Calculated properties

Calculations on TaMoSi4C6 (space group P3m1) with GGA-PBEsol yield a bulk modulus B of 219 GPa.

Experiment gives unstrained As2Se3 (C2/m) a volume of 23.13 Å³/atom (diffraction). Calculations on As2Se3 (diarsenic triselenide) (space group C2/m) (uniaxially strained by -1.5% along [010]) with HSE06+D3(BJ) yield a mean atomic volume of 22 Å³ per atom.